Simulation summary

| compound | space group | case | theory | remark | calculated band gap [eV] | measured |
|---|---|---|---|---|---|---|
| SrLa2TiO6 (strontium lanthanum titanium oxide) | R-3, No. 148 | fixed CaLa2TiO6 cell | r²SCANh | - | 4.74 | - |
| Ba4SSe3 | P4/mmm | - | DFT-HSE06 | - | 2.86 | - |
| LaYCN2O2 | P3m1, No. 156 | pressure: 5 GPa | TASK | - | 5.49 | - |
| GeSb2STe3 | R3m, No. 160 | - | DFT-HSE06 | - | 0.37 | - |
| Ta-V-Ir compound TaVIr2 | I-4m2, No. 119 | - | DFT-r2SCAN | - | 0.00 | - |
| Ge4O2SBr2 | C2/m, No. 12 | - | evGW0@r²SCAN | - | 1.96 | - |
| BaSr3SbBr5 | Imm2 | - | revM06 | - | 3.18 | - |
| In2BiSbSe4 | P2/m, No. 10 | biaxially strained by +0.8% in the (001) plane | HSEsol | - | 0.00 | - |
| ZrPt2S2Se4 | P3m1 | +3% shear strain between [11-20] and [1-100] | HSE06+D3(BJ) | - | 0.00 | - |
| Sr2ZnO3 (strontium zinc oxide) | Pnma, No. 62 | - | evGW0@r²SCAN | - | 4.66 | - |
| Ra4As3PH4 | R3m, No. 160 | - | TM | - | 0.87 | - |
| Ti-Nb-Mo compound TiNbMo4 | P-3m1, No. 164 | - | SCAN+rVV10 | - | 0.00 | - |
| sodium zinc arsenate (NaZnAsO4) | I-4, No. 82 | - | DFT-r2SCAN | - | 3.72 | - |
| LiI | P-3m1 | - | HSE06+D3 | - | 5.22 | LiI (Fm-3m): band gap 5.9 eV |
| SrCaCdS3 (strontium calcium cadmium sulfide) | C2/c, No. 15 | - | DFT-HSE06 | - | 3.27 | - |
| CdZn2S3 | P3m1 | +2.4% biaxial strain in the (11-20) plane, other dimensions held | PBE0@PBE | - | 3.06 | - |
| ZnHfN2 (zinc hafnium nitride) | I-42d, No. 122 | biaxially strained by +1.6% in the (001) plane | GW (G0W0 from HSE06) | - | 3.43 | - |
| diboron trioxide-II | - | - | DFT-HSE06 | - | 10.65 | B2O3 (amorphous): optical gap 7.2 eV |
| CsBrF2 | R-3m, No. 166 | biaxially strained by +0.75% in the (0001) plane | RS-DDH | - | 6.78 | - |
| Fe-Pt-Cd compound FePt2Cd | P4/mmm, No. 123 | - | SOGGA | - | 0.00 | - |
| Mo-Co compound MoCo2 | Immm, No. 71 | biaxially strained by +3% in the (001) plane | DFT-PBEsol | - | 0.00 | - |
| molybdenum(III) fluoride (MoF3) | R-3c, No. 167 | - | PBE0 | not the ground state | 4.07 | - |
| CaPd3B (calcium palladium boride) | P4mm, No. 99 | shear strain of +3% between the [001] and [110] directions | DFT-PBEsol | - | 0.00 | - |
| Mg2Zn2S3Te | Cmmm, No. 65 | - | DFT-PBEsol | - | 0.00 | - |
| TaIrGe (tantalum iridium germanide) | F-43m, No. 216 | ε_biax = +2% in the (110) plane, all other strains zero | DFT-HSE06 | - | 1.60 | unstrained TaIrGe (cubic half-Heusler (LiAlSi-type), F-43m): band gap 1.64 eV (ceramic, 300 K, UV-vis diffuse reflectance) |
| Mg3Zn2Se2Te3 | R3m, No. 160 | ε_biax = +3% in the (10-10) plane, all other strains zero | BLYP | - | 0.55 | - |
| Pb2Si3 (lead silicide) | R-3m, No. 166 | - | PBEsol+SOC | - | 0.00 | - |
| K3La3S3TeSe2 | Cm, No. 8 | - | DFT-r2SCAN | - | 2.53 | - |
| HfZr3C4 (hafnium zirconium carbide) | Cm, No. 8 | fixed HfZr3B4 cell | HSEsol | - | 0.00 | - |
| CsClF6 | R-3, No. 148 | biaxially strained by -0.8% in the (0001) plane | DFT-HSE06 | - | 4.58 | - |
| iron digermanide (FeGe2) | Fmmm, No. 69 | - | HISS | - | 0.00 | FeGe2 (I4/mcm): band gap 0 eV (metallic, no gap) |
| MgNbGa2 | P4/mmm | - | DFT-HSE06 | - | 0.00 | - |